PBEsol gives wurtzite gallium phosphide [No. 186] a cell volume per atom of 20.6 Å^3/atom. As measured, GaP (F-43m) has a volume of 20.24 Å³/atom (diffraction).
PBEsol predicts that the (1 1 0) facet of zinc-blende cadmium telluride (slab thickness = 6.9 Å) has an ionization potential of 5.25 eV. Experimentally, the (110) surface of CdTe (F-43m) has an ionisation energy of 5.78 eV ((110) face, photothreshold).
PET-OMat-S (machine-learned potential) gives the (100) surface of Ru4Cu3Al3 [C2/m] (21.8 Å film) a surface energy of 1.38 J m-2.
PET-OMat-S (machine-learned potential) gives Ag2CuAl [I-4m2] a lowest ω<sub>opt</sub>(Γ) (< 0 if imaginary) of 102.3 1/cm.
BLYP predicts that the (110) surface of MnPtSb [F-43m] (6.6 Å film) (remark: doubtful: it includes the strain energy of another functional's geometry) has a surface energy of 0.61 J m-2.
PBEsol predicts that the (11-20) facet of CrLiPBr [No. 156] (slab thickness = 7.0 Å) has a magnetization M of 0.75 μB/atom.
PBEsol predicts that the neutral point defect V<sub>Ge</sub> (site 2 of 3) in ordered Ge<sub>0.75</sub>Si<sub>0.25</sub> [No. 2] (supercell size: 32 atoms) has a mean radial displacement of the defect's first coordination shell (positive outward) of -0.379 Å and a largest displacement magnitude among host-lattice atoms of 0.446 Å.
HSEsol predicts that ScCu2AlO4 [P-3m1] has a calculated smallest valence-to-conduction band gap at the same k-point of 3.629 eV.
PBE gives the (0001) surface of alpha-quartz SiO2 [P3221] (11.0 Å film) an ionization potential of 8.36 eV. Experiment gives SiO2 (amorphous) an ionisation energy of 9.4 eV.
GW (G0W0 from PBE) gives ordered GaAs<sub>0.75</sub>P<sub>0.25</sub> [No. 215] a calculated bandgap of 1.21 eV. Measurements on GaAs0.75P0.25 (alloy, F-43m) find a band gap of 1.72 eV (film, photoluminescence).
PBEsol gives the neutral point defect Cu<sub>Au</sub> in Sn<sub>2</sub>CuAu [No. 187] (supercell size: 32 atoms) a mean radial displacement of the defect's first coordination shell (positive outward) of -0.081 Å and a largest displacement magnitude among host-lattice atoms of 0.098 Å.
PBEsol gives the (0001) surface of SnGe [P-6m2] (7.2 Å film, hydrogen-capped) a vacuum work function of 4.52 eV.
MACE-MPA-0 (machine-learned potential) predicts that the (11-20) facet of Zn<sub>2</sub>BeS<sub>3</sub> [No. 156] (slab thickness = 5.5 Å) has a surface energy of 0.46 J m-2.
PBE predicts that the (0001) facet of AuMg<sub>3</sub> [No. 194] (slab thickness = 8.5 Å) (remark: doubtful: it includes the strain energy of another functional's geometry) has a surface energy of 0.84 J m-2.
PBEsol predicts that the (1 0 1) facet of C16 CuAl<sub>2</sub> (slab thickness = 9.4 Å) has a density of states within about 0.2 eV of the Fermi energy of 0.389 states/eV per atom.
PBE+D2 gives Co<sub>4</sub>MoV [No. 12] a magnetization M of 0.52 μB/atom.
PBE predicts that the (1 1 0) facet of WGeSi [No. 107] (slab thickness = 11.5 Å) (remark: doubtful: it includes the strain energy of another functional's geometry) has a surface energy of 1.96 J m-2.
PBE gives the neutral point defect V<sub>Al</sub> (site 1 of 2) in ordered AlAs<sub>0.5</sub>Sb<sub>0.5</sub> [No. 21] (24-atom supercell, referenced to the pure elements) (remark: doubtful: it includes the strain energy of another functional's geometry) an energy of formation of 2.69 eV.
PBE predicts that the point defect Cl<sub>Se</sub> (site 1 of 3) in ordered CdS<sub>0.5</sub>Se<sub>0.375</sub>Te<sub>0.125</sub> [No. 6] (1 in every 6 substituted) has a unit-cell edge length a of 7.520 Å, a length of lattice vector b of 4.341 Å, a lattice parameter c of 14.42 Å, a mean distance between the dopant and its 4 nearest neighbours of 2.858 Å and an atomic volume change ΔΩ/Ω<sub>0</sub> of 1.461 %.
PET-OMAD-S (machine-learned potential) gives ordered Na<sub>0.5</sub>Li<sub>0.5</sub>Ag<sub>3</sub>I<sub>4</sub> [No. 216] a bulk modulus K of 24 GPa.
LDA gives the point defect Ga<sub>Al</sub> in Al<sub>2</sub>Ti<sub>4</sub>CN [No. 164] (1 in every 8 substituted) (remark: doubtful: it includes the strain energy of another functional's geometry) a ΔE<sub>sub</sub> of -0.22 eV.
PBE gives titanium nitride [No. 139] a unit-cell edge length a of 3.004 Å, a lattice parameter c of 4.251 Å, a density of 5.356 g cm⁻³, an average nearest-neighbor distance ⟨d<sub>NN</sub>⟩ of 2.124 Å and an average distance between Ti and its 6 nearest neighbours of 2.125 Å. Experimentally, TiN (Fm-3m) has a density of 5.43 g/cm³ (theoretical density).
PBEsol gives the (11-20) facet of Si<sub>2</sub>CGe [No. 186] (slab thickness = 8.6 Å) a calculated smallest valence-to-conduction band gap at the same k-point of 0.204 eV.
PBE gives a (10-10) film of vanadium phosphide (thickness ~8 Å, Se replacing the outermost P atoms) (remark: doubtful) a magnetization M of 0.33 μB/atom.